{"compound": "AuCu2PS4", "space_group": "I-42m", "method": "B1WC", "calculated smallest direct gap [eV]": 1.958}
{"compound": "barium trisulfide", "space_group": "Cmcm", "method": "M06-2X", "calculated smallest direct gap [eV]": 3.942, "measured": "BaS3 (P-421m): optical gap 2.6 eV (give or take 0.1, at room temperature, from a Tauc plot of transmittance, on a polycrystalline film)"}
{"compound": "MgZn5O6", "space_group": "C222", "method": "PET-OMAD-S (machine-learned potential)", "mean lattice thermal conductivity at 300 K [W/(m K)]": 28.17, "mean lattice thermal conductivity at 300 K with a single isotope of each element [W/(m K)]": 30.45}
{"compound": "NaSrCdBi", "space_group": "F-43m", "method": "vdW-DF2", "bulk modulus [GPa]": 23}
{"compound": "AgCuAl", "space_group": "Ama2", "method": "DFT-r2SCAN", "phonon-limited resistivity at 300 K [μΩ cm]": 6.2}
{"compound": "germanium dioxide", "space_group": "P1", "method": "DFT-PBEsol", "remark": "doubtful", "mean distance to the nearest neighbour [Å]": 1.750, "mean distance from the Ge site to its 4 nearest neighbours [Å]": 1.755}
{"compound": "In3YSb2Se6", "space_group": "Cm", "method": "rMS-RPBEl", "hole mass (harmonic mean over directions) [m_e]": 1.035}
{"compound": "Cr3Ge", "space_group": "Pm-3n", "system": "(001)-plane biaxial strain: -2%", "method": "PET-OMAD-S (machine-learned potential)", "volume [Å³/atom]": 11.3}
{"compound": "Sr2SF2", "space_group": "I4/mmm", "method": "DFT-r2SCAN", "energy of formation [eV/atom]": -3.46}
{"compound": "Hg2Zn4S5Se", "space_group": "R3m", "system": "(0001)-plane biaxial strain: +1%", "method": "DFT-PBEsol", "energy relative to the unstrained cell [meV/atom]": 1.544, "mean in-plane stress, positive in tension [GPa]": 1.133}
{"compound": "CdSiPBi", "space_group": "I212121", "system": "uniaxially strained by -1.2% along [010]", "method": "PET-OMat-S (machine-learned potential)", "remark": "without LO-TO splitting", "top optical phonon [cm-1]": 393}
{"compound": "manganese telluride", "space_group": "P63/mmc", "method": "DFT-HSE06", "remark": "not the ground state; doubtful: it includes the strain energy of another functional's geometry", "energy of formation [eV/atom]": -0.35, "measured": "formation enthalpy -109 kJ/mol (at 298 K, from electromotive forces at 300–450 K)"}
{"compound": "ordered Ge1.5Si1.5C", "space_group": "Pmm2", "system": "P = 6 GPa", "method": "DFT-PBEsol", "density of states within about 0.2 eV of the Fermi level [states/eV per atom]": 0.087}
{"compound": "ordered MgPbSe0.5Te1.5", "space_group": "P-4m2", "method": "DFT-r2SCAN", "mean electron mass [m_e]": 0.67}
{"compound": "w-boron nitride", "space_group": "P63mc", "system": "shear strain of +3.38% between the [1-100] and [11-20] directions", "method": "DFT (LDA)", "remark": "without LO-TO splitting", "top optical phonon [cm-1]": 1138, "measured": "unstrained BN (hexagonal layered (h-BN), P63/mmc): highest zone-centre phonon 1365 cm⁻¹ (powder, Raman spectroscopy)"}
{"compound": "Ti2Ru", "space_group": "P-3m1", "method": "DFT-r2SCAN", "remark": "without LO-TO splitting", "top optical phonon [cm-1]": 306}